Relaxed structures from a DFT study of Re on Cd's site in CdSe (P63mc)

They can include metastable forms and reference structures, such as a clean host or a free molecule. Learned potentials proposed many of the starting structures, and made any amorphous part.

A periodic cell (Cd47ReSe48, charge +1), relaxed in r2SCAN+rVV10:
96
Lattice="0 0 14.0861 12.9489 7.476 0 0 14.9521 0" pbc="T T T"
Cd 4.306 2.52 0.016
Cd 2.182 6.198 0.033
Cd 6.484 6.234 0.016
Cd 4.312 9.962 0.003
Cd 8.641 9.996 0.034
Cd 2.116 13.694 0.034
Cd 6.456 13.706 0.017
Cd 10.758 13.677 0.009
Cd 12.945 17.423 0.016
Cd 10.819 21.168 0.013
Se 12.947 9.969 2.396
Se 4.315 9.967 2.648
Se 10.775 13.706 2.645
Se 8.63 17.443 2.64
Se 10.795 21.171 2.648
Se 4.32 2.501 2.651
Se 2.169 6.227 2.664
Se 6.475 6.23 2.657
Se 8.626 9.977 2.665
Se 2.148 13.695 2.665
Se 6.469 13.705 2.659
Se 12.947 17.439 2.658
Cd 2.161 1.246 3.478
Cd 2.159 8.729 3.541
Cd 6.464 8.718 3.541
Cd 10.787 8.714 3.48
Cd 4.319 12.452 3.543
Cd 12.941 12.469 3.478
Cd 6.478 16.197 3.535
Cd 10.784 16.202 3.534
Cd 8.629 19.93 3.533
Cd 4.328 4.986 3.552
Cd 8.622 12.468 3.551
Cd 12.941 19.921 3.551
Se 2.15 1.25 6.122
Se 10.799 8.725 6.122
Se 12.947 12.45 6.121
Se 4.317 4.98 6.192
Se 2.16 8.713 6.183
Se 6.477 8.726 6.183
Se 4.308 12.458 6.185
Se 8.632 12.46 6.192
Se 6.466 16.202 6.178
Se 10.788 16.187 6.178
Se 8.64 19.937 6.176
Se 12.945 19.934 6.192
Cd 0 2.491 7
Cd 2.147 6.218 7.045
Cd 6.48 6.231 7.048
Cd 10.791 6.243 7.05
Cd 8.645 9.961 7.042
Cd 2.153 13.719 7.045
Cd 6.468 13.708 7.049
Cd 8.631 17.442 7.047
Cd 12.947 17.435 7.048
Cd 4.301 2.484 7.051
Cd 4.315 9.965 7.063
Cd 10.802 13.695 7.051
Se 0.002 2.489 9.643
Se 2.141 6.219 9.702
Se 6.475 6.229 9.695
Se 10.789 6.25 9.705
Se 0.001 9.961 9.694
Se 4.315 9.964 9.713
Se 8.646 9.953 9.699
Se 2.159 13.72 9.701
Se 6.47 13.703 9.695
Se 10.811 13.691 9.706
Se 4.296 17.428 9.707
Se 8.631 17.441 9.698
Cd 4.318 4.981 10.543
Cd 8.63 12.457 10.54
Cd 12.947 19.93 10.542
Cd 2.129 1.252 10.573
Cd 0.006 4.948 10.571
Cd 2.156 8.716 10.575
Cd 6.476 8.719 10.573
Cd 10.815 8.74 10.565
Cd 4.313 12.459 10.574
Cd 6.472 16.195 10.564
Cd 10.79 16.194 10.561
Cd 8.632 19.934 10.562
Se 4.329 4.989 13.194
Se 8.651 5.002 13.213
Se 2.149 8.681 13.224
Se 6.505 8.73 13.223
Se 4.281 12.477 13.225
Se 8.609 12.46 13.191
Se 6.441 16.202 13.216
Se 10.792 16.163 13.213
Se 12.947 19.912 13.193
Se 1.98 1.343 13.292
Se 0.001 4.779 13.291
Se 10.958 8.818 13.285
Re 12.94 9.962 14.049
Cd 8.627 17.441 14.081

A periodic cell (Cd47ReSe48, atomic moments summing to 4.1 μB), relaxed in r2SCAN+rVV10:
96
Lattice="0 0 14.0861 12.9489 7.476 0 0 14.9521 0" pbc="T T T"
Cd 2.138 6.212 0.003
Cd 6.466 6.227 0.001
Cd 4.306 9.97 0.001
Cd 8.639 9.959 0.007
Re 12.933 9.959 0.025
Cd 2.147 13.727 0.005
Cd 6.475 13.699 0
Cd 12.945 17.447 0
Se 0.003 2.491 2.579
Se 4.313 2.492 2.636
Se 2.154 6.224 2.646
Se 6.476 6.231 2.648
Se 10.791 6.231 2.64
Se 0 9.971 2.646
Se 4.314 9.97 2.648
Se 8.637 9.964 2.65
Se 2.156 13.715 2.647
Se 6.476 13.703 2.646
Se 10.795 13.698 2.631
Se 8.635 17.44 2.643
Cd 2.156 1.256 3.521
Cd 4.316 4.981 3.52
Cd 2.155 8.72 3.522
Cd 6.473 8.723 3.527
Cd 10.799 8.72 3.518
Cd 12.945 12.449 3.515
Cd -0.001 12.464 3.522
Cd 4.312 12.465 3.523
Cd 8.638 12.46 3.519
Cd 6.471 16.197 3.518
Cd 10.793 16.187 3.515
Cd 8.635 19.933 3.521
Se 2.155 1.251 6.165
Se 4.316 4.982 6.168
Se 8.635 4.984 6.169
Se 2.157 8.723 6.169
Se 6.474 8.724 6.174
Se 10.794 8.723 6.163
Se -0.001 12.463 6.17
Se 4.312 12.463 6.17
Se 8.634 12.459 6.167
Se 12.947 12.454 6.161
Se 6.471 16.197 6.166
Se 10.792 16.194 6.163
Cd 4.315 2.491 7.048
Cd 2.155 6.228 7.041
Cd 6.475 6.23 7.043
Cd 4.314 9.971 7.048
Cd 8.636 9.968 7.048
Cd 2.156 13.711 7.05
Cd 6.475 13.705 7.044
Cd 10.793 13.703 7.045
Cd 8.634 17.441 7.039
Cd 12.947 17.445 7.044
Cd 10.792 6.233 7.051
Cd 12.947 9.967 7.051
Se 4.312 2.49 9.698
Se 2.154 6.231 9.691
Se 6.475 6.233 9.69
Se 10.791 6.235 9.699
Se 0 9.972 9.69
Se 4.314 9.972 9.695
Se 8.636 9.965 9.696
Se 12.945 9.968 9.693
Se 2.157 13.715 9.698
Se 6.475 13.703 9.69
Se 10.794 13.703 9.694
Se 8.633 17.442 9.686
Cd 2.15 1.253 10.579
Cd 0.002 4.981 10.572
Cd 4.315 4.986 10.564
Cd 8.632 4.982 10.563
Cd 2.156 8.724 10.57
Cd 6.473 8.725 10.568
Cd 10.793 8.726 10.581
Cd 0 12.463 10.569
Cd 4.313 12.465 10.571
Cd 8.632 12.457 10.567
Cd 6.475 16.196 10.563
Cd 10.792 16.198 10.563
Se 2.08 1.285 13.238
Se 4.304 4.981 13.208
Se 8.629 4.984 13.211
Se 2.148 8.709 13.215
Se 6.473 8.723 13.216
Se 10.849 8.756 13.236
Se 8.632 12.449 13.211
Se 12.944 12.371 13.233
Se 4.303 12.469 13.217
Se 6.462 16.192 13.21
Se 10.794 16.185 13.209
Se 12.947 19.943 13.213
Cd 4.298 2.487 14.074
Cd 10.788 6.237 14.08
Cd 10.8 13.685 14.07
Cd 8.631 17.434 14.082

A periodic cell (Cd47ReSe48, charge +2, atomic moments summing to 0.9 μB), relaxed in r2SCAN+rVV10:
96
Lattice="0 0 14.0861 12.9489 7.476 0 0 14.9521 0" pbc="T T T"
Cd 4.351 2.547 0.017
Cd 2.231 6.234 0.044
Cd 6.49 6.24 0.026
Cd 4.318 9.966 0.011
Cd 6.461 13.701 0.029
Cd 10.725 13.695 0.033
Cd 8.631 17.439 0
Cd 12.938 17.425 0.028
Cd 10.818 21.116 0.04
Cd 8.604 10.016 0.065
Cd 2.117 13.647 0.053
Se 12.943 9.968 2.38
Se 4.329 2.509 2.64
Se 8.637 17.439 2.641
Se 2.181 6.228 2.66
Se 6.484 6.232 2.661
Se 0.003 9.96 2.663
Se 4.321 9.969 2.65
Se 8.636 9.979 2.679
Se 2.148 13.7 2.673
Se 6.474 13.705 2.664
Se 10.78 13.697 2.658
Se 10.804 21.163 2.657
Cd 0.008 5.043 3.505
Cd 10.762 8.686 3.504
Cd 2.226 16.18 3.509
Cd 6.491 16.193 3.542
Cd 10.79 16.204 3.547
Cd 8.627 19.921 3.546
Cd 4.343 4.991 3.563
Cd 2.167 8.738 3.55
Cd 6.464 8.717 3.554
Cd 0.001 12.434 3.57
Cd 4.329 12.45 3.555
Cd 8.62 12.473 3.571
Se 2.152 1.253 6.134
Se 0.004 4.969 6.131
Se 10.806 8.723 6.133
Se 4.322 4.98 6.198
Se 2.166 8.713 6.187
Se 6.483 8.727 6.191
Se 0.004 12.458 6.205
Se 4.312 12.46 6.192
Se 8.64 12.459 6.206
Se 6.47 16.202 6.18
Se 10.794 16.183 6.185
Se 8.646 19.936 6.184
Cd 0.002 2.49 7.001
Cd 2.157 6.222 7.043
Cd 6.488 6.232 7.048
Cd 0.004 9.956 7.049
Cd 6.474 13.709 7.05
Cd 8.638 17.44 7.046
Cd 10.796 6.236 7.055
Cd 4.321 9.966 7.064
Cd 8.647 9.962 7.051
Cd 2.161 13.713 7.053
Cd 10.805 13.697 7.061
Cd 4.315 17.44 7.053
Se 0.004 2.488 9.655
Se 2.155 6.228 9.705
Se 6.488 6.235 9.692
Se 10.794 6.246 9.714
Se 0.006 9.959 9.693
Se 4.322 9.967 9.713
Se 8.654 9.952 9.711
Se 2.165 13.718 9.718
Se 6.476 13.703 9.694
Se 10.82 13.689 9.724
Se 4.312 17.434 9.716
Se 8.639 17.438 9.696
Cd 2.144 1.256 10.511
Cd 0.025 4.956 10.524
Cd 4.333 4.992 10.524
Cd 10.815 8.73 10.544
Cd 0.001 12.445 10.532
Cd 8.629 12.458 10.532
Cd 2.162 8.727 10.567
Cd 6.478 8.72 10.567
Cd 4.326 12.456 10.572
Cd 6.487 16.189 10.558
Cd 10.795 16.198 10.556
Cd 8.634 19.927 10.551
Se 4.329 4.994 13.178
Se 8.651 5.006 13.206
Se 2.141 8.694 13.219
Se 6.512 8.731 13.219
Se 4.288 12.483 13.224
Se 8.616 12.453 13.185
Se 6.444 16.189 13.211
Se 10.797 16.159 13.21
Se 12.944 19.917 13.184
Se 1.968 1.334 13.309
Se 10.997 8.846 13.297
Se 12.935 12.234 13.304
Re 0.016 2.491 14.067

A periodic cell (Cd23ReSe24, charge +3, net moment 2 μB), relaxed in HSE06 with forces of up to 0.23 eV/Å left:
48
Lattice="8.6326 0 -7.0431 -4.3163 7.476 -7.0431 4.3163 7.476 7.0431" pbc="T T T"
Cd 2.081 8.655 -10.56
Se 4.29 4.977 -7.929
Se 2.153 8.728 -7.946
Se 6.465 8.727 -7.95
Re 8.624 2.491 -7.048
Cd 4.23 2.561 -6.96
Cd 2.146 6.239 -7.012
Cd 6.356 6.27 -7.032
Cd 8.633 9.946 -7.008
Cd 4.311 9.975 -7.014
Cd 6.488 13.591 -7.024
Se 8.638 2.486 -4.7
Se 2.147 6.245 -4.369
Se 6.462 6.239 -4.427
Se 0.019 9.982 -4.416
Se 4.32 9.979 -4.388
Se 8.633 9.953 -4.365
Se 6.484 13.701 -4.419
Se 4.312 2.511 -4.342
Se -2.163 6.215 -4.339
Cd 0.022 4.945 -3.634
Cd 4.312 5.025 -3.529
Cd 8.607 5.095 -3.523
Cd -2.039 8.686 -3.518
Cd 2.175 8.735 -3.512
Cd 6.463 8.728 -3.515
Cd 0.042 12.448 -3.508
Cd 8.61 12.437 -3.522
Cd 4.33 12.458 -3.508
Se 4.322 4.998 -0.893
Se 8.624 4.987 -0.908
Se 2.131 8.684 -0.87
Se 6.514 8.702 -0.872
Se 0.004 12.439 -0.875
Se 4.305 12.494 -0.867
Se 1.906 1.378 -0.768
Se 0.006 4.701 -0.781
Se 11.013 8.864 -0.773
Cd 4.32 9.96 -0.082
Cd 4.399 2.571 0.022
Cd 6.475 6.229 0.038
Cd 2.269 6.261 0.084
Cd 2.134 13.585 0.086
Se 4.317 9.959 2.588
Se 2.182 6.216 2.699
Se 6.49 6.233 2.679
Cd 2.178 8.74 3.416
Cd 6.445 8.725 3.415

A periodic cell (Cd23ReSe24, charge +2, net moment 1 μB), relaxed in HSE06:
48
Lattice="8.6326 0 -7.0431 -4.3163 7.476 -7.0431 4.3163 7.476 7.0431" pbc="T T T"
Cd 2.139 8.683 -10.583
Se 6.452 8.709 -7.953
Se 4.286 4.974 -7.918
Se 2.142 8.733 -7.949
Cd 4.284 2.534 -6.964
Cd 2.138 6.241 -7.024
Cd 6.406 6.229 -7.045
Cd 8.618 9.936 -7.018
Cd 4.305 9.976 -7.021
Cd 6.49 13.638 -7.031
Se 8.622 2.493 -4.657
Se 2.148 6.24 -4.378
Se 6.471 6.237 -4.42
Se 0.014 9.982 -4.423
Se 4.323 9.977 -4.386
Se 8.646 9.951 -4.373
Se 6.483 13.698 -4.413
Se 4.312 2.499 -4.334
Se -2.15 6.215 -4.339
Cd 0.031 4.942 -3.569
Cd 4.317 5.016 -3.531
Cd 8.628 5.047 -3.547
Cd -2.083 8.71 -3.539
Cd 2.168 8.731 -3.521
Cd 6.476 8.725 -3.516
Cd 8.62 12.439 -3.518
Cd 0.03 12.452 -3.51
Cd 4.327 12.464 -3.508
Se 4.324 5.001 -0.888
Se 8.633 4.993 -0.911
Se 2.128 8.68 -0.876
Se 6.518 8.714 -0.87
Se -0.001 12.434 -0.871
Se 4.288 12.49 -0.865
Se 1.941 1.343 -0.765
Se -0.009 4.741 -0.792
Se 10.984 8.854 -0.793
Cd 4.317 9.958 -0.076
Re -0.004 2.491 -0.01
Cd 4.343 2.546 -0.004
Cd 6.479 6.234 0.032
Cd 2.229 6.235 0.061
Cd 2.121 13.642 0.072
Se 4.32 9.966 2.59
Se 2.181 6.235 2.686
Se 6.486 6.242 2.678
Cd 2.192 8.748 3.487
Cd 6.442 8.735 3.469

A periodic cell (Cd23ReSe24, charge -1, net moment 2 μB), relaxed in HSE06:
48
Lattice="8.6326 0 -7.0431 -4.3163 7.476 -7.0431 4.3163 7.476 7.0431" pbc="T T T"
Cd 4.319 5.013 -10.561
Se 2.173 8.719 -7.971
Se 4.295 4.978 -7.912
Se 6.466 8.697 -7.949
Re 8.547 2.406 -7.138
Cd 6.506 6.181 -7.073
Cd 0.007 9.941 -7.051
Cd 8.611 9.964 -7.057
Cd 2.144 6.241 -7.033
Cd -2.155 6.284 -7.008
Cd 4.318 9.954 -7.029
Se 8.678 2.515 -4.685
Se 4.316 2.488 -4.367
Se 2.142 6.229 -4.376
Se 6.482 6.232 -4.411
Se 0.034 9.982 -4.391
Se 4.326 9.984 -4.38
Se 8.634 9.989 -4.401
Se 6.491 13.738 -4.423
Se -2.123 6.235 -4.35
Cd 6.569 1.312 -3.598
Cd 8.641 4.938 -3.561
Cd -2.181 8.774 -3.565
Cd 4.325 4.994 -3.518
Cd 2.172 8.723 -3.494
Cd 6.488 8.716 -3.521
Cd 0.03 12.469 -3.505
Cd 4.343 12.492 -3.517
Cd 2.159 1.262 -3.411
Cd 0.008 4.958 -3.417
Se 4.302 4.972 -0.866
Se 8.623 4.965 -0.9
Se 6.455 8.7 -0.876
Se 10.807 8.776 -0.858
Se 0.016 12.47 -0.858
Se 4.295 12.47 -0.869
Se 0.005 4.755 -0.759
Se 2.134 8.677 -0.849
Se 2.03 1.352 -0.75
Cd 2.115 6.165 0.036
Cd 6.462 6.205 0.013
Cd 10.78 6.244 -0.039
Cd 4.298 9.961 -0.011
Cd 8.599 9.962 0.025
Se 4.343 9.976 2.642
Se 2.178 6.248 2.687
Se 6.494 6.265 2.668
Cd 2.171 8.754 3.515

A periodic cell (Cd23ReSe24, charge -1, net moment 4 μB), relaxed in HSE06:
48
Lattice="8.6326 0 -7.0431 -4.3163 7.476 -7.0431 4.3163 7.476 7.0431" pbc="T T T"
Cd 4.322 5.006 -10.564
Se 4.302 4.973 -7.918
Se 2.155 8.712 -7.935
Se 6.464 8.71 -7.933
Re 8.585 2.429 -7.107
Cd 6.472 6.209 -7.064
Cd -2.161 6.233 -7.019
Cd 2.147 6.227 -7.033
Cd 0.009 9.96 -7.042
Cd 4.31 9.952 -7.027
Cd 8.615 9.965 -7.049
Se 8.647 2.497 -4.512
Se 4.327 2.503 -4.38
Se -2.138 6.244 -4.377
Se 2.168 6.24 -4.385
Se 6.494 6.235 -4.416
Se 0.018 9.983 -4.394
Se 4.328 9.98 -4.384
Se 8.642 9.986 -4.398
Se 6.488 13.727 -4.414
Cd 2.173 1.259 -3.484
Cd 6.513 1.271 -3.543
Cd 0.017 4.989 -3.493
Cd 4.336 5.002 -3.516
Cd 8.639 4.966 -3.537
Cd 2.171 8.731 -3.498
Cd 6.491 8.723 -3.523
Cd -2.157 8.754 -3.537
Cd 0.03 12.473 -3.513
Cd 4.343 12.481 -3.512
Se 4.297 4.975 -0.868
Se 8.615 4.964 -0.891
Se 2.136 8.692 -0.854
Se 6.455 8.704 -0.876
Se 10.779 8.735 -0.866
Se 0 12.464 -0.868
Se 4.304 12.454 -0.864
Se 2.114 1.272 -0.833
Se -0.005 4.894 -0.842
Cd 2.135 6.196 0.031
Cd 6.461 6.213 0.009
Cd 10.771 6.219 -0.022
Cd 4.296 9.955 0.008
Cd 8.593 9.963 0.021
Se 2.17 6.236 2.673
Se 6.499 6.252 2.656
Se 4.334 9.978 2.656
Cd 2.168 8.742 3.515

A periodic cell (Cd23ReSe24, charge +5), relaxed in HSE06:
48
Lattice="8.6326 0 -7.0431 -4.3163 7.476 -7.0431 4.3163 7.476 7.0431" pbc="T T T"
Cd 1.936 8.589 -10.487
Se 4.301 4.985 -7.948
Se 2.174 8.702 -7.928
Se 6.461 8.792 -7.936
Re 8.617 2.5 -7.02
Cd 2.162 6.232 -6.982
Cd 6.211 6.405 -6.983
Cd 4.298 9.983 -7.004
Cd 8.622 9.979 -6.978
Cd 0.253 10.125 -6.957
Cd 6.437 13.444 -6.976
Cd 4.061 2.631 -6.941
Se 8.644 2.493 -4.737
Se 4.317 2.553 -4.354
Se 2.156 6.278 -4.352
Se 6.438 6.254 -4.422
Se 0.009 9.999 -4.403
Se 4.294 9.988 -4.396
Se 6.469 13.709 -4.413
Se -2.204 6.229 -4.338
Se 8.576 9.967 -4.348
Cd 0.017 4.982 -3.813
Cd 4.299 5.053 -3.514
Cd 8.576 5.241 -3.451
Cd -1.938 8.637 -3.454
Cd 6.408 8.744 -3.505
Cd 2.172 8.759 -3.495
Cd 0.05 12.449 -3.483
Cd 4.332 12.437 -3.491
Cd 8.583 12.44 -3.524
Se 4.296 5.003 -0.896
Se 8.565 4.981 -0.888
Se 2.099 8.729 -0.862
Se 6.471 8.679 -0.87
Se -0.012 12.469 -0.87
Se 4.35 12.477 -0.859
Se 1.84 1.435 -0.74
Se -0.019 4.645 -0.736
Se 11.066 8.901 -0.721
Cd 4.304 9.954 -0.068
Cd 6.444 6.232 0.068
Cd 2.366 6.367 0.125
Cd 2.167 13.412 0.125
Se 4.292 9.955 2.62
Se 2.178 6.179 2.708
Se 6.495 6.203 2.7
Cd 2.112 8.72 3.244
Cd 6.465 8.708 3.221

A periodic cell (Cd23ReSe24, charge +4, net moment 1 μB), relaxed in HSE06:
48
Lattice="8.6326 0 -7.0431 -4.3163 7.476 -7.0431 4.3163 7.476 7.0431" pbc="T T T"
Cd 2.047 8.618 -10.544
Se 2.16 8.711 -7.95
Se 4.301 4.969 -7.938
Se 6.459 8.744 -7.931
Re 8.619 2.491 -7.039
Cd 2.157 6.233 -7.011
Cd 6.301 6.313 -7.003
Cd 4.296 9.971 -7.013
Cd 8.624 9.952 -6.99
Cd 6.463 13.478 -6.993
Cd 4.153 2.588 -6.934
Se 8.641 2.492 -4.72
Se 6.459 6.246 -4.417
Se 2.164 6.263 -4.375
Se 8.624 9.95 -4.355
Se 0.018 9.987 -4.431
Se 4.321 9.983 -4.397
Se 6.484 13.691 -4.416
Se 4.332 2.53 -4.331
Se -2.173 6.215 -4.339
Cd 0.043 4.958 -3.722
Cd 4.312 5.041 -3.522
Cd 8.609 5.173 -3.494
Cd -1.948 8.642 -3.464
Cd 2.184 8.747 -3.524
Cd 6.45 8.736 -3.513
Cd 0.046 12.443 -3.505
Cd 4.336 12.444 -3.5
Cd 8.606 12.428 -3.524
Se 4.32 5.007 -0.896
Se 8.594 4.976 -0.905
Se 2.111 8.711 -0.886
Se 6.5 8.693 -0.873
Se -0.003 12.439 -0.881
Se 4.324 12.488 -0.865
Se -0.037 4.67 -0.78
Se 11.033 8.894 -0.774
Se 1.878 1.38 -0.734
Cd 4.314 9.957 -0.092
Cd 4.467 2.602 0.025
Cd 6.468 6.235 0.051
Cd 2.342 6.333 0.099
Cd 2.144 13.513 0.096
Se 4.318 9.956 2.588
Se 2.19 6.204 2.694
Se 6.498 6.213 2.69
Cd 6.47 8.715 3.301
Cd 2.17 8.731 3.358

A periodic cell (Cd23ReSe24, charge +1, net moment 2 μB), relaxed in HSE06:
48
Lattice="8.6326 0 -7.0431 -4.3163 7.476 -7.0431 4.3163 7.476 7.0431" pbc="T T T"
Se 2.148 8.731 -7.96
Se 6.427 8.749 -7.987
Se 4.291 4.97 -7.911
Cd 6.508 13.689 -7.058
Cd 4.378 2.501 -6.983
Cd 2.146 6.238 -7.028
Cd 6.375 6.294 -7.024
Cd 8.607 9.921 -7.021
Cd 4.293 9.997 -7.025
Se 8.601 2.568 -4.684
Se -2.15 6.221 -4.351
Se 2.128 6.233 -4.375
Se 6.448 6.262 -4.391
Se 8.658 9.946 -4.369
Se -0.006 9.966 -4.431
Se 4.315 9.973 -4.386
Se 6.491 13.707 -4.42
Se 4.314 2.496 -4.34
Cd 6.502 1.24 -3.569
Cd 8.616 5.019 -3.558
Cd -2.183 8.747 -3.599
Cd 0.008 4.969 -3.459
Cd 4.302 5.011 -3.519
Cd 2.151 8.726 -3.518
Cd 6.477 8.742 -3.49
Cd 0.015 12.44 -3.521
Cd 8.627 12.444 -3.515
Cd 4.331 12.471 -3.526
Se 4.285 4.972 -0.87
Se 8.641 5.013 -0.909
Se 2.14 8.682 -0.867
Se -0.003 12.409 -0.877
Se 4.325 12.444 -0.881
Se 2.018 1.177 -0.815
Se 6.54 8.719 -0.844
Se 11.03 8.838 -0.777
Se -0.086 4.87 -0.735
Re 0.109 2.523 -0.085
Cd 4.292 2.478 -0.029
Cd 6.458 6.215 0.002
Cd 4.331 9.94 -0.035
Cd 2.172 6.223 0.07
Cd 2.152 13.573 0.058
Se 4.331 9.992 2.631
Se 6.477 6.223 2.651
Se 2.174 6.252 2.701
Cd 6.455 8.711 3.483
Cd 2.211 8.75 3.552

A periodic cell (Cd23ReSe24, charge +1), relaxed in HSE06 with forces of up to 0.19 eV/Å left:
48
Lattice="8.6326 0 -7.0431 -4.3163 7.476 -7.0431 4.3163 7.476 7.0431" pbc="T T T"
Se 2.143 8.732 -7.953
Se 6.453 8.704 -7.961
Se 4.29 4.974 -7.913
Cd 6.504 13.685 -7.052
Cd 4.339 2.512 -6.983
Cd 2.135 6.241 -7.03
Cd 6.429 6.224 -7.044
Cd 8.615 9.92 -7.026
Cd 4.305 9.98 -7.032
Se 8.641 2.508 -4.636
Se -2.145 6.217 -4.353
Se 2.133 6.241 -4.38
Se 6.457 6.251 -4.407
Se 0.011 9.966 -4.421
Se 4.322 9.977 -4.391
Se 8.65 9.952 -4.376
Se 6.487 13.706 -4.414
Se 4.315 2.494 -4.345
Cd 6.496 1.241 -3.561
Cd 8.621 5.016 -3.568
Cd -2.145 8.729 -3.571
Cd 0.013 4.961 -3.486
Cd 4.302 5.01 -3.522
Cd 2.163 8.73 -3.511
Cd 6.479 8.738 -3.498
Cd 0.021 12.443 -3.519
Cd 8.63 12.446 -3.516
Cd 4.325 12.472 -3.522
Se 4.311 4.982 -0.877
Se 8.645 4.994 -0.915
Se 2.147 8.674 -0.862
Se 6.52 8.716 -0.855
Se 0.005 12.419 -0.874
Se 4.287 12.483 -0.874
Se 1.961 1.334 -0.793
Se 0.001 4.776 -0.781
Se 10.964 8.824 -0.794
Re 0 2.493 -0.028
Cd 4.299 2.493 -0.021
Cd 6.472 6.214 0.004
Cd 4.325 9.957 -0.044
Cd 2.125 13.671 0.049
Cd 2.176 6.204 0.056
Se 4.333 9.986 2.607
Se 6.479 6.24 2.658
Se 2.178 6.255 2.695
Cd 6.448 8.726 3.519
Cd 2.207 8.764 3.527

A periodic cell (Cd23ReSe24, net moment 1 μB), relaxed in HSE06:
48
Lattice="8.6326 0 -7.0431 -4.3163 7.476 -7.0431 4.3163 7.476 7.0431" pbc="T T T"
Se 2.149 8.735 -7.972
Se 6.443 8.744 -7.987
Se 4.286 4.977 -7.925
Cd 6.422 6.262 -7.069
Cd 4.372 2.491 -7.022
Cd 2.14 6.243 -7.05
Cd 8.617 9.937 -7.049
Cd 4.303 9.99 -7.046
Se 8.623 2.523 -4.687
Se 4.304 2.492 -4.371
Se -2.145 6.226 -4.366
Se 2.134 6.23 -4.394
Se 6.462 6.246 -4.419
Se 0.002 9.969 -4.427
Se 4.319 9.971 -4.4
Se 8.657 9.956 -4.393
Se 6.485 13.712 -4.431
Cd 6.513 1.266 -3.592
Cd 8.62 4.962 -3.58
Cd -2.205 8.763 -3.605
Cd 0.002 4.965 -3.465
Cd 4.312 5.002 -3.534
Cd 2.154 8.722 -3.525
Cd 6.486 8.727 -3.521
Cd 0.013 12.451 -3.526
Cd 4.33 12.474 -3.538
Cd 8.628 12.457 -3.53
Se 4.286 4.975 -0.88
Se 8.649 5.005 -0.921
Se 2.146 8.676 -0.876
Se 6.524 8.711 -0.874
Se 0.001 12.431 -0.881
Se 4.314 12.444 -0.892
Se 2.032 1.217 -0.821
Se -0.065 4.857 -0.778
Se 10.995 8.852 -0.793
Re 0.081 2.514 -0.095
Cd 4.285 2.471 -0.033
Cd 2.127 6.194 0.044
Cd 6.465 6.206 -0.017
Cd 10.817 6.274 -0.045
Cd 4.329 9.938 -0.043
Cd 2.155 13.641 0.035
Se 6.478 6.23 2.634
Se 4.333 9.981 2.616
Se 2.167 6.255 2.687
Cd 6.458 8.712 3.536
Cd 2.201 8.756 3.565

A periodic cell (Cd23ReSe24, net moment 5 μB), relaxed in HSE06:
48
Lattice="8.6326 0 -7.0431 -4.3163 7.476 -7.0431 4.3163 7.476 7.0431" pbc="T T T"
Se 4.299 4.97 -7.931
Se 2.157 8.72 -7.946
Se 6.461 8.724 -7.948
Cd 2.143 6.229 -7.056
Cd 6.445 6.234 -7.069
Cd 4.329 2.484 -7.039
Cd 8.621 9.95 -7.05
Cd 4.308 9.975 -7.05
Se 8.636 2.505 -4.486
Se 4.326 2.498 -4.397
Se -2.153 6.234 -4.393
Se 2.154 6.239 -4.41
Se 6.476 6.235 -4.42
Se 0.004 9.968 -4.422
Se 4.323 9.974 -4.404
Se 8.645 9.968 -4.402
Se 6.481 13.717 -4.427
Cd 6.499 1.255 -3.553
Cd 8.63 4.982 -3.55
Cd -2.167 8.742 -3.556
Cd 0.008 4.987 -3.513
Cd 4.317 4.997 -3.535
Cd 2.159 8.728 -3.525
Cd 6.486 8.724 -3.526
Cd 0.01 12.454 -3.531
Cd 4.329 12.473 -3.537
Cd 8.63 12.464 -3.535
Se 2.125 1.233 -0.873
Se -0.017 4.952 -0.861
Se 4.295 4.976 -0.886
Se 8.627 4.986 -0.9
Se 2.152 8.707 -0.876
Se 6.484 8.711 -0.88
Se 10.841 8.759 -0.859
Se -0.008 12.447 -0.885
Se 4.308 12.449 -0.888
Re 0.042 2.502 -0.046
Cd 4.306 2.477 -0.03
Cd 2.143 6.215 0.016
Cd 6.46 6.212 -0.016
Cd 10.79 6.242 -0.036
Cd 4.32 9.95 -0.011
Cd 2.149 13.675 0.009
Se 6.478 6.232 2.634
Se 4.33 9.976 2.639
Se 2.165 6.242 2.656
Cd 2.177 8.738 3.53
Cd 6.482 8.72 3.515

A periodic cell (Cd23ReSe24, net moment 3 μB), relaxed in HSE06:
48
Lattice="8.6326 0 -7.0431 -4.3163 7.476 -7.0431 4.3163 7.476 7.0431" pbc="T T T"
Cd 6.38 8.782 -10.682
Cd 2.143 8.696 -10.579
Se 6.45 8.717 -8.01
Se 4.347 4.956 -7.927
Se 2.136 8.707 -7.933
Cd 2.179 6.205 -7.063
Cd 6.522 6.216 -7.089
Cd 4.378 2.463 -7.018
Cd -2.183 6.263 -7.05
Cd 4.307 9.942 -7.047
Cd 8.606 9.937 -7.043
Cd 6.458 13.621 -7.044
Se 8.482 2.553 -4.609
Se -0.034 9.976 -4.452
Se 4.311 2.512 -4.378
Se -2.138 6.243 -4.39
Se 2.16 6.239 -4.412
Se 6.474 6.265 -4.437
Se 8.668 9.938 -4.385
Se 4.315 9.968 -4.403
Se 6.481 13.675 -4.399
Cd 8.624 4.993 -3.575
Cd 2.13 8.734 -3.555
Cd 0.033 4.991 -3.471
Cd 4.332 5.019 -3.537
Cd 6.483 8.734 -3.511
Cd 0.004 12.449 -3.525
Cd 8.653 12.443 -3.535
Cd 4.318 12.457 -3.512
Cd 10.832 8.725 -3.42
Se 2.046 1.293 -0.925
Se 4.324 5.002 -0.892
Se 8.615 4.954 -0.919
Se 2.149 8.735 -0.904
Se 6.501 8.732 -0.861
Se 0.006 12.431 -0.877
Se 4.3 12.477 -0.871
Se 0.092 4.896 -0.792
Se 10.935 8.694 -0.743
Cd 4.273 2.496 -0.068
Re 0.015 2.493 -0.05
Cd 6.484 6.227 -0.005
Cd 2.21 6.276 0.03
Cd 4.312 9.975 -0.017
Se 6.477 6.226 2.641
Se 4.299 9.992 2.637
Se 2.172 6.255 2.673
Cd 6.462 8.732 3.457
